Simulation summary

Q: What does DFT (PBE) give for Mn₂AlAs (100) in P2₁ (thickness t = 14.1 Å)?
A: The magnetization M is 1.0 μB per atom.

Task: estimate the rVV10 result for an ultrathin sheet of WTe₂ in R3m (thickness of 2 layers).
Answer: computed energy band gap 1.0 eV
As measured, WTe2 (Pmn21) has a band gap of 0.07 eV (nanostructure, 1 layer, micro-focus laser ARPES at 30-40 K).

Task: estimate the HSE06@PBE result for wurtzite CdS (101̄0) in P6₃mc (thickness t = 14.6 Å).
Answer: CBM depth below vacuum 4.4 eV
In the lab, CdS (P63mc) shows an electron affinity of 4.5 eV.

Task: estimate the PBE+D3(BJ) result for LaCu₂Ge₂ in I4/mmm.
Answer: density of states within about 0.4 eV of the Fermi energy 0.260 states/eV per atom

Q: What does DFT-LDA give for niobium substituting for titanium in TiSiO₄ in Cmmm (on 1 of 4 sublattice sites)?
A: The energy of substitution is 1.3 eV.

Task: estimate the DFT-LDA result for a sheet of ZrTiTe4 in P2/m (3 layers) (remark: doubtful: the k-mesh, or the interpolation on it, may be too coarse).
Answer: density of states within about 0.2 eV of the Fermi energy 0.361 states/eV per atom

Q: What does RPBE give for antimony substituting for tellurium in PtSTe in P3̄m1 (on 1 of 8 sublattice sites)?
A: The density of states within about 0.4 eV of the Fermi energy is 0.429 states/eV per atom.

Task: estimate the rVV10 result for a sheet of WMoSTe3 in C2/m (1 layer).
Answer: cleavage energy 0.5 J m-2

Task: estimate the DFT (PBE) result for ScIn₃Ga₂Al₂O₁₂ in R3.
Answer: mass per unit volume 5.892 g/cm^3, average nearest-neighbour interatomic distance 1.971 Å, lattice parameter a 5.241 Å, c-axis length 27.54 Å, mean bond length at the In site for 6-fold coordination 2.207 Å and mean bond length at the Sc site for 6-fold coordination 2.143 Å

Task: estimate the DFT (PBE) result for rutile WO₂ (100) (thickness t = 7.5 Å).
Answer: density of states within about 0.2 eV of the Fermi energy 0.369 states/eV per atom

Task: estimate the r²SCAN+D3(BJ) result for a neutral vacant vanadium site in MoVS₂Te₂ in P3m1 (24-atom supercell, referenced to the pure elements) (remark: doubtful: it includes the strain energy of another functional's geometry).
Answer: defect formation energy 3.2 eV

Q: What does DFT (PBE) give for B2 PtAl (110) (thickness t = 13.0 Å) (remark: doubtful: it includes the strain energy of another functional's geometry)?
A: The surface formation energy is 0.9 J m-2.

Task: estimate the DFT (PBE) result for Ni (111) (thickness t = 16.3 Å).
Answer: average nearest-neighbour interatomic distance 2.476 Å, distance between the top and bottom atomic planes of the slab 14.16 Å and shortest interatomic distance d_min 2.465 Å

Task: estimate the HSE06 hybrid DFT result for a sheet of MoSTe in R3m (2 layers) (remark: doubtful).
Answer: ionisation energy 6.3 eV

Task: estimate the DFT (PBEsol) result for anticotunnite Cs₂Se (001) (thickness t = 21.4 Å).
Answer: CBM depth below vacuum 1.2 eV

Q: What does DFT (PBEsol) give for In₄NP₂As in R3m?
A: The frequency of the lowest Γ-point optical mode (negative values denote imaginary frequencies) is 35.84 cm^-1.

Task: estimate the DFT-LDA result for an ultrathin sheet of Al₂Cl₅F (remark: doubtful: the cell and its end members may not have kept one structure).
Answer: enthalpy of mixing from the two-dimensional end members AlCl₃ and AlF₃ of the same structure type 17.25 meV per atom

Task: estimate the HSE06 hybrid DFT result for beta-HgS (110) in F4̄3m (thickness t = 4.2 Å).
Answer: computed energy band gap 2.1 eV
Experiment gives HgS (F-43m) an optical gap of 0.54 eV (film, absorption edge from transmission and reflection).

Q: What does DFT (PBEsol) give for AgPbSn in Fmmm?
A: The lattice parameter a is 5.698 Å, the b lattice parameter is 9.842 Å, the c-axis length is 10.28 Å, the mass per unit volume is 10.00 g/cm^3, the average nearest-neighbour interatomic distance is 2.971 Å and the shortest interatomic distance d_min is 2.849 Å.

Task: estimate the BLYP result for PbCdSSe (112̄0) in R3m (thickness t = 10.6 Å).
Answer: computed minimum direct band gap 1.914 eV

Task: estimate the DFT (PBE) result for half-Heusler LuPtBi (110) in F4̄3m (thickness t = 6.9 Å) (remark: doubtful: it includes the strain energy of another functional's geometry).
Answer: surface formation energy 1.0 J m-2

Q: What does DFT (PBEsol) give for an ultrathin sheet of WMoTeSe₃?
A: The enthalpy of mixing from the two-dimensional end members WMoSe₄ and WMoTe₄ of the same structure type is 8.471 meV per atom.

Q: What does DFT (PBEsol) give for a slab model of the (112̄0) surface of NiTe (~8 Å thick)?
A: The lattice parameter a is 5.180 Å, the b lattice parameter is 6.880 Å, the average nearest-neighbour interatomic distance is 2.507 Å and the thickness between the outermost atoms is 6.044 Å.

Task: estimate the DFT (PBE) result for Al₅As₂PSb₂ in C2.
Answer: average volume per atom 25 Å³/atom

Q: What does PET-OMAD-S (machine-learned potential) give for the (110) surface of Hf2ReZn in Fm-3m (9.2 Å film)?
A: The surface formation energy is 2.0 J m-2.

Q: What does DFT (PBE) give for Rb4IrAuC4 in P-3m1?
A: The E_f is 0.1 eV/atom.

Task: estimate the DFT-LDA result for neutral zirconium on the nickel site in Zr₂Ni in I4/mcm (supercell of 24 atoms).
Answer: density of states within about 0.4 eV of the Fermi energy 1.084 states/eV per atom

Task: estimate the DFT-LDA result for B20 NiSi (110) (thickness t = 9.6 Å).
Answer: vacuum work function 4.9 eV
Experiment gives NiSi (Pnma) a work function of 4.82 eV.

Q: What does HSE06@PBE give for an ultrathin sheet of HfSn₃Se₆S₂?
A: The CBM depth below vacuum is 5.6 eV.

Task: estimate the DFT (PBEsol) result for Na₆SO₅ in P3 (remark: doubtful).
Answer: directional harmonic mean hole mass ⟨1/m_h*⟩⁻¹ 2.469 mₑ

Q: What does PET-OMat-S (machine-learned potential) give for a neutral vacant rhodium site in TiRh₃ in Pm3̄m (titanium-rich, 32 atoms/cell)?
A: The defect formation energy is 1.5 eV.

Task: estimate the DFT (PBEsol) result for Pt substituting for Fe in TiFe in Pm-3m (1 in 16).
Answer: energy of substitution -0.4 eV